First-principles data

At the PBEsol level, GeTeSe₄ [Cmmm] (P = 6 GPa) (remark: doubtful: the cells may differ in a second way, such as a distortion that only some of them made, so their differences needn't come from the stated change) shows a cell parameter a of 8.162 Å, a lattice constant b of 8.292 Å, a c lattice constant of 4.250 Å, a d_min(Ge–first shell) of 2.493 Å and a d_max from Ge to its first coordination shell of 2.559 Å.
According to PBE+U, HgCoF4 [Pbcn] has a cell parameter a of 4.719 Å, a lattice constant b of 13.62 Å and a c lattice constant of 5.311 Å.
In the lab, unstrained NiAl (B2, Pm-3m) shows a density of 5.9 g/cm³ (approximate). In the lab, unstrained NiAl (Pm-3m) shows a = 2.88 Å. According to PBEsol, B2 nickel monoaluminide (uniaxially strained by -2% along [111]) has a cell parameter a of 2.852 Å, a crystal density of 6.138 g cm⁻³, an average nearest-neighbour interatomic distance of 2.430 Å, a d_min(Ni–first shell) of 2.430 Å, a d_max from Ni to its first coordination shell of 2.483 Å and a mean transverse strain ε_trans of 0.409 %.
Experiment gives InAs (cubic, F-43m) a density of 5.667 g/cm³ (300 K). According to PBEsol, InAs [Pa-3] has a cell parameter a of 7.428 Å, a crystal density of 6.150 g cm⁻³ and an average nearest-neighbour interatomic distance of 2.625 Å.
Experiment gives BaVSe3 (P63/mmc) a = 6.999, c = 5.862 Å (diffraction). According to PBE, hexagonal BaVSe3 [P63/mmc] has a cell parameter a of 7.016 Å, a c lattice constant of 6.003 Å, a crystal density of 5.518 g cm⁻³, an average nearest-neighbour interatomic distance of 2.719 Å, a d_min(Ba–first shell) of 3.508 Å and a d_max from Ba to its first coordination shell of 3.620 Å.
At the PBE level, Na₂SO [P31m] ((0001)-plane biaxial strain: +1%) shows a cell parameter a of 7.247 Å, a c lattice constant of 4.819 Å, a crystal density of 2.137 g cm⁻³, an average nearest-neighbour interatomic distance of 2.057 Å, a d_min(Na–first shell) of 2.288 Å and a d_max from Na to its first coordination shell of 2.506 Å.
At the LDA level, CuAuO [Cmme] (P = 3 GPa) (remark: doubtful) shows a cell parameter a of 5.981 Å, a lattice constant b of 6.937 Å, a c lattice constant of 4.045 Å, a d_max from O to its first coordination shell of 2.012 Å and a (V − V0)/V0 of -2.414 %.
At the r2SCAN level, TaW [Cmme] (+0.5% biaxial strain in the (100) plane) shows a cell parameter a of 3.211 Å, a lattice constant b of 4.643 Å, a c lattice constant of 9.115 Å, a crystal density of 17.83 g cm⁻³, an average nearest-neighbour interatomic distance of 2.743 Å and a d_min(Ta–first shell) of 2.786 Å.
According to PBE+U, Rb2CrGe3O9 [R3] has a cell parameter a of 10.36 Å and a c lattice constant of 16.08 Å.
According to PBE, GaAl₂YN₄ [Cmmm] has a cell parameter a of 6.192 Å, a lattice constant b of 8.659 Å, a c lattice constant of 3.139 Å, a crystal density of 5.300 g cm⁻³, an average nearest-neighbour interatomic distance of 2.131 Å and a d_min(N–first shell) of 2.062 Å.
At the PBE+D3(BJ) level, AlBN₂ [P6̄m2] (P = 2 GPa) shows a cell parameter a of 2.861 Å, a c lattice constant of 6.435 Å, a crystal density of 2.396 g cm⁻³, an average nearest-neighbour interatomic distance of 1.652 Å, a d_min(N–first shell) of 1.652 Å and a d_max from N to its first coordination shell of 1.652 Å.
According to PBEsol, C₃Si₂ [R3m] has a cell parameter a of 2.990 Å, a c lattice constant of 37.52 Å, a crystal density of 3.162 g cm⁻³, an average nearest-neighbour interatomic distance of 1.732 Å, a d_min(C–first shell) of 1.532 Å and a d_max from C to its first coordination shell of 1.884 Å.